Computed values

| Formula | Space group | Case | Theory | Remark | Calculated E_gap [eV] | measured |
|---|---|---|---|---|---|---|
| YSc2N3 | P4/mmm | - | SCAN | - | 0.30 | - |
| 1H-AlCaSi | P-6m2 | +0.5% biaxial strain in the (0001) plane | r2SCAN | - | 0.00 | unstrained AlCaSi (P-6m2): band gap = 0 eV (a metal, no gap) |
| TiO2 | Fd-3m | at 1.5 GPa | WC | - | 3.36 | TiO2 (phase not stated) at ambient pressure: band gap = 3.0 eV (bulk) |
| NiZrSi2 | Pmma | on the lattice of ZrTiSi2 | PBEsol | - | 0.00 | - |
| rhombohedral MoS2 | - | - | GLLB-SC | - | 1.21 | - |
| MgZn5O6 | Cm | - | LDA | - | 1.00 | - |
| Ga4GeS8 | C2/m | on the lattice of Ga4GeSe8 | r2SCAN | - | 0.25 | - |
| KAlHf2O6 | P4/mmm | - | SCAN | - | 0.50 | - |
| wurtzite Si0.5Ge0.5 | - | - | RPBE | - | 0.37 | Si0.5Ge0.5 (alloy, amorphous): optical gap = 1.43 eV (film, hydrogenated a-Si,Ge:H, about 50 at.% Ge, magnetron sputtered, Tauc plot) |
| AlIn2N3 | Imm2 | -1.2% uniaxial strain along [001] | PBEsol | - | 0.57 | - |
| AlGa4InN6 | P3m1 | - | MS2 | - | 0.95 | - |
| Al4P3As | Amm2 | -3.6% biaxial strain in the (001) plane | PBE0@PBE | - | 2.25 | - |
| ordered In0.5Ga0.5As0.75Sb0.25 | Pm | +1% biaxial strain in the (001) plane | mBJ | - | 0.27 | - |
| LuLaO3 | P3m1 | +2% uniaxial strain along [0001], other dimensions held | PBE0@PBE | doubtful: the k-points may have missed a band edge, or a crossing of bands | 6.79 | unstrained LuLaO3 (perovskite, Pnma): optical gap = 5.6 eV |
| InAg | P4/mmm | +2.4% biaxial strain in the (001) plane | LDA | - | 0.00 | - |
| Li2KBN2 | I4/mmm | +0.5% biaxial strain in the (110) plane | HSE06@PBE | - | 4.79 | - |
| HfTe2 | P-3m1 | +1% biaxial strain in the (0001) plane | PBE+D3(BJ) | - | 0.00 | - |
| Y2GaBN4 | Cm | - | r2SCAN | - | 0.81 | - |
| TiSrO3 | Amm2 | at 1.5 GPa | GW (G0W0 from PBE) | - | 3.36 | TiSrO3 (Pm-3m) at ambient pressure: band gap = 3.2 eV (powder, photoelectrochemical photocurrent spectrum) |
| Bi2TaSbO8 | Immm | - | HSE06@PBE | - | 1.54 | - |
| TiSnPb2O6 | P4mm | - | PBE0 | - | 3.65 | - |
| CoPdNi2Si8 | Cm | - | SCAN | - | 0.00 | - |
| hexagonal V2N | - | - | vdW-DF-C09 | - | 0.00 | - |
| w-BN | P6_3mc | +1.5% uniaxial strain along [0001] | HSE06@PBE | - | 6.55 | unstrained BN (h-BN, P63/mmc): band gap = 6.1 eV |
| PtPd4 | R-3m | +1% uniaxial strain along [0001] | AM05 | - | 0.00 | - |
| AsGa3N4 | P3m1 | - | PBE | - | 0.18 | - |
| ordered W0.5Mo0.5O3 | Pmma | Pmma order with 33% unlike pairs | PBEsol | - | 0.00 | - |
| PdCo2Fe | P4/mmm | - | PBEsol | - | 0.00 | - |
| ordered ZnS0.8Se0.2 | I-4m2 | - | HSEsol | - | 2.94 | - |
| ordered MnHf0.5Ti0.5O3 | R3 | - | HSE06 | - | 2.62 | - |
| GaGe2SbS5 | - | sheet | HSE06@PBE | - | 0.90 | - |
| PdCo2RuSi8 | Pmmm | at 12 GPa | PBEsol | - | 0.00 | - |